Computed values

MnGa₄ (Im-3m) / r2SCAN meta-GGA / density of states within about 0.4 eV of the Fermi level: 0.244 states/eV per atom / largest spin moment on one atom: 1.977 μB [expt.: ordered moment = 0.8 μB (for Mn, at 1.5 K, by neutron powder diffraction, on a polycrystal)]
Hf4Ta2Nb2SiGe3 (C2) / DFT (PBEsol) (remark: doubtful: it relaxed to a cell whose proportions differ from the given one's by over 8%) / density of states within about 0.4 eV of the Fermi level: 0.483 states/eV per atom / highest zone-centre vibration of the computed cell: 359.0 cm⁻¹ / energy of mixing from Hf2TaNbGe2 and Hf2TaNbSi2 in the Immm structure: -0.309 meV/atom
Pd₂B (Pnnm), (100) plane strained biaxially by -3.6% / DFT (PBEsol) / density of states within about 0.2 eV of the Fermi level: 0.258 states/eV per atom / energy relative to the unstrained cell: 17.55 meV/atom / mean in-plane stress, positive in tension: -6.501 GPa
Pd₄CuAl₃ (P4/mmm) / HSE06 hybrid DFT / calculated band gap: 0.0 eV
elemental silver, +2% axial strain in the [110] direction / TPSS / density of states within about 0.2 eV of the Fermi level: 0.269 states/eV per atom / mean Fermi velocity: 14.09 10⁵ m/s / Drude plasma energy (mean over directions): 9.081 eV / resistivity times mean free path, ρλ (mean over directions): 8.567 10⁻¹⁶ Ω m² [expt.: unstrained Ag (Fm-3m): plasma energy = 9.1 eV (300 K, infrared Drude fit)]
1T-platinum diselenide, shear strain of +2.25% between the [11-20] and [0001] directions / OFR2 / density of states within about 0.2 eV of the Fermi level: 0.175 states/eV per atom / mean Fermi velocity: 3.410 10⁵ m/s
NbPd3 (Fmmm) / PBEsol+DMFT / largest lasting moment of a d shell in the paramagnet: 0.187 μB / largest instantaneous moment of a d shell: 1.772 μB / mass enhancement of the quasiparticles: 1.149
CdHgS₂ (P3m1), 1/1 SL / r2SCAN meta-GGA (remark: doubtful) / lattice thermal conductivity along the c axis at 300 K: 1.572 W/(m K)
MgCd₄ZnTe₆ (P3m1) / TASK / hole mass (harmonic mean over directions): 0.372 m_e
MgCd₂Be₂Te₅ (I-4m2), shear strain of +3.38% between the [001] and [110] directions / HSE06 hybrid DFT / calculated smallest direct gap: 2.423 eV
YMn₂Hg (R3m) / DFT (PBEsol) (remark: doubtful) / lowest optical phonon at the zone centre (negative if imaginary): 107.5 cm⁻¹
PrRhSi (P4/nmm) / DFT (PBEsol) / density of states within about 0.2 eV of the Fermi level: 2.097 states/eV per atom / spin polarisation near the Fermi level: 86.30 % / largest spin moment on one atom: 2.068 μB
KScPo₂ (P6₃/mmc) / SG4 / hole mass (harmonic mean over directions): 0.231 m_e
Ba₂CuO₃ (Immm), +1% axial strain in the [001] direction / MN15-L / density of states within about 0.2 eV of the Fermi level: 0.111 states/eV per atom
ZrVSn (I4/mmm) / PET-OMat-S (machine-learned potential) / elastic constant C44: 59.77 GPa / Poisson's ratio (Hill average): 0.309
ZrAgZn₂ (Fm-3m) / r2SCAN meta-GGA / electron-phonon coupling constant λ: 0.527 / electrons' mean free path at 300 K: 5.463 nm
ZrTiPt₂Si₂ (P-4m2), (100) plane strained biaxially by -0.8% / DFT (PBEsol) / energy relative to the unstrained cell: 2.132 meV/atom / mean in-plane stress, positive in tension: -2.451 GPa
InB₃Sb₄ (Cm) / MACE-MPA-0 (machine-learned potential) / formation energy: 0.4 eV/atom
SrHfNiAs2 (I-4m2) / PET-OMat-S (machine-learned potential) / lowest optical phonon at the zone centre (negative if imaginary): 70.89 cm⁻¹
half-Heusler TiPtGe (F-43m), +1.5% uniaxial strain along [110] / r2SCAN meta-GGA / energy relative to the unstrained cell: 2.303 meV/atom / uniaxial stress, positive in tension: 2.834 GPa
NaLiCuPS4 (I-4) / DFT (PBEsol) / formation energy: -0.7 eV/atom
Cd₄S₂SeTe (I-42m) / Stillinger-Weber (force field) / bulk modulus: 54 GPa
Ga3AlPAs3 (Amm2) / HSE06 hybrid DFT / volume: 22 Å³/atom
AgHg₂BTe₄ (I-4) / DFT (PBEsol) / shear modulus (Hill average): 17.60 GPa / Young's modulus (Hill average): 47.41 GPa / elastic constant C11: 67.83 GPa / elastic constant C12: 42.99 GPa / elastic constant C13: 44.91 GPa / elastic constant C33: 64.03 GPa